Computed values

| Compound | Symmetry | System | Theory | Remark | Result | experiment |
|---|---|---|---|---|---|---|
| ScPO4 | I-4 | (100) surface, 5.7 Å film | PBE0 | - | theoretical band gap 7.34 eV | bulk ScPO4 (I41/amd): optical gap = 7.5 eV (powder, exciton peak in VUV luminescence excitation spectrum) |
| (1 0 0)-oriented Be$_{2}$MgPb$_{2}$S$_{5}$ surface | C2/m | 12.9 Å film | DFT (PBE) | - | electron affinity 4.49 eV | - |
| Ni3IrGe2Si2 | I4mm | neutral Si-on-Ge antisite (6-fold site), 32-atom cell | DFT (PBE) | - | density of states within about 0.4 eV of the Fermi level 0.244 states/eV per atom | - |
| CuO | P4$_{2}$/mmc | - | DFT (PBE) | - | lattice constant a 2.945 Å; lattice constant c 5.159 Å; density 5.902 g/cm³; mean distance to the nearest neighbour 1.958 Å; shortest distance between two atoms 1.958 Å | CuO (monoclinic, C2/c): density = 6.45 g/cm³ (293 K) |
| HfTiNbN3 | I4mm | (110) surface, 4.4 Å film | RPBE | - | density of states within about 0.2 eV of the Fermi level 0.530 states/eV per atom | - |
| (0 1 0)-oriented GeO$_{4}$Ti surface | Cmmm | 9.6 Å film | WC | - | electron affinity 6.71 eV | - |
| SiGe7 | P3m1 | - | DFT (PBEsol) | - | lattice constant a 3.982 Å; lattice constant c 13.04 Å | - |
| (11$\bar{2}$0)-oriented CuSbSr surface | P6$_{3}$/mmc | 8.9 Å film | r2SCAN meta-GGA | - | theoretical smallest direct gap 1.069 eV | - |
| Al2NP | R3m | neutral N vacancy, 28-atom cell, from the pure elements | SevenNet-0+D3(BJ) (machine-learned potential) | - | defect formation energy 3.95 eV | - |
| Ni2GeSi | Pmm2 | - | r2SCAN meta-GGA | - | density of states within about 0.2 eV of the Fermi level 0.300 states/eV per atom; mean Fermi velocity 6.051 10⁵ m/s | - |
| AlIn$_{5}$Se$_{3}$Te$_{3}$ | - | 2D sheet | MACE-MPA-0+D3(BJ) (machine-learned potential) | - | energy of mixing from In2TeSe and Al2TeSe as such sheets -1.295 meV/atom | - |
| (0001)-oriented D019 GaTi$_{3}$ surface | P6$_{3}$/mmc | 6.9 Å film | r2SCAN meta-GGA | - | surface energy 2.13 J/m2 | - |
| (1 0 0)-oriented Na$_{3}$O$_{4}$V surface | I$\bar{4}$2m | 12.5 Å film | DFT (PBE) | - | ionization energy 5.34 eV | - |
| (11$\bar{2}$0)-oriented GaInN$_{2}$ surface | P3m1 | 5.0 Å film | vdW-DF2 | - | ionization energy 5.53 eV | - |
| Mo$_{2}$SSe$_{7}$Ta$_{2}$ | P3m1 | As atom occupying a Se lattice site (site 4 of 7), 14.3% As | PBE+D3(BJ) | doubtful | density of states within about 0.4 eV of the Fermi level 0.551 states/eV per atom | - |
| AlCuTe$_{2}$ | P$\bar{3}$m1 | neutral missing Cu atom, 36-atom cell | DFT (PBEsol) | - | mean outward shift of the defect site's first shell of neighbours -0.004 Å; largest shift of a host atom 0.118 Å | - |